Calculated properties

PET-OMat-S (machine-learned potential) gives Co₅Ag₆Au [P3m1, no. 156] a shear modulus (Hill average) of 33.04 GPa, a Young's modulus (Hill average) of 90.64 GPa, an elastic constant C11 of 183.7 GPa, an elastic constant C12 of 109.8 GPa, an elastic constant C13 of 76.47 GPa and an elastic constant C33 of 173.7 GPa. optB88-vdW predicts that indium(III) oxide [Pbcn, no. 60] (remark: doubtful: it includes the strain energy of another functional's geometry) has an energy of formation of -1.78 eV per atom. Measurements on In2O3 (Ia-3) find a formation enthalpy of -930.9 kJ/mol (298 K). SevenNet-0 (machine-learned potential) predicts that Sc5InN6 [Cmmm] (+3% shear strain between [100] and [001]) has an energy relative to the unstrained cell of 3.766 meV/atom and a shear stress of 3.431 GPa. PBEsol gives Pr₂MgSnO₆ [P4/mmm, no. 123] a volume of 12.4 Å³ per atom. MACE-MPA-0 (machine-learned potential) predicts that Ba₂ZrTiO₆ [P4mm, no. 99] has a volume of 14.3 Å³ per atom. GFN1-xTB (tight binding) predicts that AlGa₃O₆ [Cm, no. 8] (-1% uniaxial deformation along [001]) has an energy relative to the unstrained cell of 0.638 meV/atom and a uniaxial stress, positive in tension of -1.838 GPa. revPBE gives wurtzite cadmium telluride [P6₃mc, no. 186] (+2% biaxial strain parallel to (0001)) a volume of 38.1 Å³ per atom. Measurements on unstrained CdTe (F-43m) find a volume of 34.01 Å³/atom (diffraction). PBE predicts that Er₂FeBC [Pnma, no. 62] has an energy of formation of -0.27 eV per atom. PET-OMat-S (machine-learned potential) predicts that A15 Zr₃Au has a volume of 21.2 Å³ per atom. Experimentally, it has a volume of 20.64 Å³/atom (diffraction). revTPSS predicts that Mg3HgSeTe3 [R3m] (on the lattice of Cd3HgSeTe3) has a calculated smallest direct gap of 0.938 eV. rev-vdW-DF2 gives MgSn₃O₄ [P4mm, no. 99] (pressurized to 1.5 GPa) a volume of 16.8 Å³ per atom. rev-vdW-DF2 gives PbMgS₂ [P3m1, no. 156] a mean electron mass of 0.49 electron masses.